First-principles data

* tetragonal AgPd6Ta (P4/mmm): r2SCAN magnetic moment per atom 0.0 μB/atom
* cubic ordered In0.75Al0.25P (P-43m): r2SCAN mean atomic volume 24 A^3/atom
* hexagonal Mo3Se3Tl (10-10) surface (P63/m): the study of adsorption in HSE06 (starting from r2SCAN's structures) (remark: at this coverage) hydrogen adsorption energy calculated with the HSE06 hybrid functional 0.92 eV, energy of adsorption of OH from the Heyd–Scuseria–Ernzerhof (HSE06) functional 0.36 eV, HSE06 adsorption energy of H relative to that of OH 0.56 eV
* trigonal InNTiZr (P-3m1): r2SCAN E_form -1.2 eV/atom
* stannite Cu2HgGeTe4 (I-42m): HSEsol mean atomic volume 28 A^3/atom
* rhombohedral Bi2Se6Sn3 (R-3m): an optimally tuned hybrid (PBE-based) tuned short-range Hartree–Fock exchange fraction 20.8 %, spread of the Wannier function used for tuning 4.38 Å²
* CrZrSbO6 (P42nm): HSE06 E_form -2.4 eV/atom
* orthorhombic AsS (Pbcn): r2SCAN+rVV10 B0 24 GPa; vs observed: AsS (P21/c): bulk modulus = 10.5 GPa (single crystal, hydrostatic single-crystal X-ray diffraction to 5.4 GPa)
* AgCuHgSiSe4 (I-4): HSE06 with spin-orbit coupling where it matters, at 300 K hole density-of-states effective mass (HSE06) 0.83 m0
* MgZn4Te5 (I-4): DD-RSH-CAM calculated band gap energy Eg from DD-RSH-CAM 2.88 eV
* orthorhombic BiGaO3 (Pcca): r2SCAN mean atomic volume 14 A^3/atom
* tetragonal AlCdCuTe3 (I-42d): an optimally tuned hybrid with spin-orbit coupling calculated bandgap 2.1 eV
* orthorhombic LuO3Y (Pnma): r2SCAN magnetic moment per atom 0.0 μB/atom
* orthorhombic NiScZn (Cmcm): r2SCAN+rVV10 calculated density 6.20 g/cc, formation energy with respect to competing phases -16 meV/atom, crystal binding energy relative to isolated atoms 4.08 eV/atom, DOS at EF 0.57 per eV per atom
* rhombohedral CCo8Mn24Si32 (R3), spin polarization neglected: r2SCAN calculated density 6.35 g/cc, crystal binding energy relative to isolated atoms 4.42 eV/atom, DOS at EF 0.747 per eV per atom
* hexagonal AgAl2AuO4 (P-6m2): r2SCAN G-modulus 68 GPa, Young's modulus (Y) 182 GPa
* tetragonal LiSc2Te4Y (I4/mmm): r2SCAN+rVV10 magnetic moment per atom 0.0 μB/atom
* scheelite-type AsO4Pr: r2SCAN G-modulus 61 GPa, Young's modulus (Y) 161 GPa
* tetragonal BiCaMg (I4/mmm): r2SCAN+rVV10 mean atomic volume 28 A^3/atom
* cubic CuF24In7Si4 (P-43m): PBE0 mean atomic volume 17 A^3/atom
* monoclinic HgSe3Zn2 (Cc): r2SCAN+rVV10 ionisation energy of a hydrogen-like donor 6.6 meV, effective donor Bohr radius aD 84.3 Å, static dielectric constant for point-charge screening 12.9
* orthorhombic ordered In2Se0.5S2.5 (Imma): r2SCAN calculated density 4.77 g/cc, formation energy with respect to competing phases -2 meV/atom, crystal binding energy relative to isolated atoms 3.45 eV/atom
* triclinic O32SbSi7Sr16 (P1): r2SCAN0 calculated bandgap 3.2 eV
* CHf2In MAX phase, spin polarization neglected: r2SCAN calculated density 11.44 g/cc, crystal binding energy relative to isolated atoms 6.55 eV/atom, DOS at EF 0.231 per eV per atom; vs observed: CHf2In (P63/mmc): density = 11.57 g/cm³ (theoretical density from lattice parameters)